Computed values

Within rigid-ion Morse (force field), O₄SiTi (space group C2, #5) (+1.5% biaxial strain in the (100) plane, other dimensions held) is found to have an energy relative to the unstrained cell of 1.323 meV/atom and a mean in-plane stress, positive in tension of 0.923 GPa.
Within PBE0@PBE, WMo2S4Se2 (space group P3m1) (+0.75% uniaxial strain along [1-100]) is found to have a computed band gap of 1.78 eV.
zinc-blende SiGe (space group F-43m) was studied in GGA-PBEsol, where its shear modulus (Hill average) equals 57.50 GPa, its Young's modulus (Hill average) equals 139.5 GPa, its energy relative to the P3m1 structure equals -12.38 meV/atom, its Poisson's ratio (Hill average) equals 0.213 and its Vickers hardness (empirical estimate) equals 8.683 GPa.
cubic perovskite NaO₃Ta (+3% uniaxial strain along [001]) was studied in HSE, where its computed band gap equals 3.51 eV. When unstrained NaO3Ta (Pnma) is measured, the band gap is 3.91 eV.
Within WC, rock-salt CdS (space group Fm-3m) is found to have a longitudinal speed of sound in a polycrystal of 4.801 km/s, a transverse speed of sound in a polycrystal of 2.506 km/s and an elastic Debye temperature of 309.4 K. In the lab, CdS (P63mc) shows a longitudinal speed of sound of 4.25 km/s (single crystal, low temperature, resonant Brillouin scattering) and a transverse speed of sound of 1.79 km/s. In the lab, CdS (hexagonal, P63mc) shows a Debye temperature of 215 K.
Ge5SSeTe3 (space group Cm) (+1% uniaxial strain along [010]) was studied in PET-OMat-S (machine-learned potential), where its volume equals 26.2 Å³ per atom.
Within PBE+U, the manganese zirconium oxide Mn₂Zr₂O₇ (space group Ima2, #46) is found to have a volume of 13.9 Å³ per atom.
Li2Co3VO8 (space group R-3m) was studied in PET-OMat-S (machine-learned potential), where its volume equals 9.4 Å³ per atom.
the lead cadmium telluride PbCdTe₂ (space group P3m1, #156) was studied in PBE+D3, where its hole mass (harmonic mean over directions) equals 0.395 m_e.
the potassium niobium oxide K₃NbO₈ (space group I-42m, #121) (-2% biaxial strain in the (110) plane) was studied in PET-OMAD-S (machine-learned potential), where its energy relative to the unstrained cell equals 2.090 meV/atom and its mean in-plane stress, positive in tension equals -1.148 GPa.
Rb2SnI6 (space group Fm-3m) was studied in r²SCAN, where its computed smallest direct gap equals 0.373 eV.
Within GGA-PBEsol, the titanium niobium molybdenum nitride TiNb₂MoN₄ (space group P-3m1, #164) (-0.5% biaxial strain in the (0001) plane) is found to have a volume of 10.1 Å³ per atom.
the iron zinc telluride FeZnTe₂ (space group R3m, #160) was studied in GGA-PBEsol (remark: not the ground state), where its net moment equals 0.85 μB per atom.
FeCoNi intermetallic (space group I4mm, #107) was studied in DFT-LDA, where its net moment equals 1.57 μB per atom. When Fe0.333Co0.333Ni0.333 (alloy, Fm-3m) is measured, the saturation moment per atom is 1.702 μB (5 K, SQUID magnetometry).
C₆Ge₅Pb (space group P3m1, #156) was studied in GGA-PBEsol, where its hole mass (harmonic mean over directions) equals 0.460 m_e.
Within GGA-PBE, the tantalum titanium silicide Ta₃Ti₅Si₈ (space group Pmm2, #25) is found to have a lattice constant a of 3.582 Å, a lattice constant b of 7.568 Å, a lattice constant c of 8.937 Å, a density of 6.902 g/cm³ and a mean distance to the nearest neighbour of 2.604 Å.
Within r²SCAN, the barium manganese nickel oxide Ba₄MnNiO₆ (space group Cc, #9) is found to have a net moment of 0.25 μB per atom.
the hafnium chromium nitride Hf₄CrN₅ (space group I4/m, #87) was studied in MACE-MPA-0 (machine-learned potential) (remark: without LO-TO splitting), where its top optical phonon equals 479 cm⁻¹.
Within r2SCAN+D4, CsO₆S₂ (space group R-3m, #166) is found to have a computed band gap of 1.25 eV.
Within RPBE, the tantalum oxide Ta₂O₅ (space group Cmmm, #65) (+1.5% uniaxial strain along [001]) is found to have a volume of 14.5 Å³ per atom. Experiment gives unstrained Ta2O5 (Pmmm) a volume of 12.73 Å³/atom (diffraction).
Within SevenNet-0 (machine-learned potential), the magnesium cadmium zinc oxide MgCdZn₂O₄ (space group R3m, #160) (+1.5% biaxial strain in the (0001) plane, other dimensions held) is found to have an energy relative to the unstrained cell of 4.571 meV/atom and a mean in-plane stress, positive in tension of 3.523 GPa.
Within PBE+U, the magnesium copper oxide MgCuO₂ (space group P3m1, #156) (P3m1 order with 25% unlike pairs) is found to have a density of states within about 0.4 eV of the Fermi level of 0.192 states/eV per atom, a spin polarisation near the Fermi level of -71.43 % and a largest spin moment on one atom of 0.794 μB.
Within GGA-PBEsol, Cl₃Cs₂I₃Si (space group R3m, #160) (on the lattice of Cs2GeCl3I3) is found to have a mean distance to the nearest neighbour of 2.717 Å and a mean distance from the Si site to its 3 nearest neighbours of 2.198 Å.
the yttrium vanadium oxide YVO₃ (space group P6₃/mmc, #194) was studied in GGA-PBEsol, where its computed band gap equals 0.00 eV. When YVO3 (perovskite, Pnma) is measured, the band gap is 1.7 eV (single crystal, RIXS at O K edge).